According to DFT-r2SCAN, La3BeVS7 [P63] has a V/N of 22.4 Å³ per atom. At the DFT-r2SCAN level, Li2Sr3Tl [P-3m1, #164] shows a V/N of 35.5 Å³ per atom. At the DFT-r2SCAN level, Ti2AuAl3 [P63/mmc] shows a V/N of 16.0 Å³ per atom. According to DFT-r2SCAN, ScMgAg [P-62m, #189] has a V/N of 20.7 Å³ per atom. According to DFT-r2SCAN, BaCa2Au2 [Cmc21, #36] has a V/N of 31.7 Å³ per atom. According to DFT-r2SCAN, CuIn5 [P4/mmm, #123] has a V/N of 23.1 Å³ per atom. According to r2SCAN+rVV10, Sr5GeSb2 [Pnma, #62] has a V/N of 35.5 Å³ per atom. According to DFT-r2SCAN, Na3Np3HfS8 [R-3m] has a V/N of 24.8 Å³ per atom. At the r2SCAN+rVV10 level, Cs2CePd3S6 [Fmmm] shows a V/N of 26.2 Å³ per atom. Experiment gives Sr3CrN4 (Pbca) a volume of 17.02 Å³/atom (293 K, diffraction). According to DFT-r2SCAN, Sr3CrN4 [Pnma] has a V/N of 15.7 Å³ per atom. According to DFT-r2SCAN, BaAg3In [I4mm, #107] has a V/N of 26.2 Å³ per atom. At the r2SCAN+U level, Rb2MoF6 [P-3m1, #164] shows a V/N of 16.6 Å³ per atom. According to DFT-r2SCAN, La8Rh3IrAu4 [R-3m, #166] has a V/N of 27.8 Å³ per atom. According to DFT-r2SCAN, NiAu8Zn2 [C2/m, #12] has a V/N of 16.3 Å³ per atom. According to DFT-r2SCAN, Na3Mg2RhO6 [C2/m, #12] has a V/N of 10.6 Å³ per atom. At the DFT-r2SCAN level, RhAu7 [Fm-3m, #225] shows a V/N of 17.0 Å³ per atom.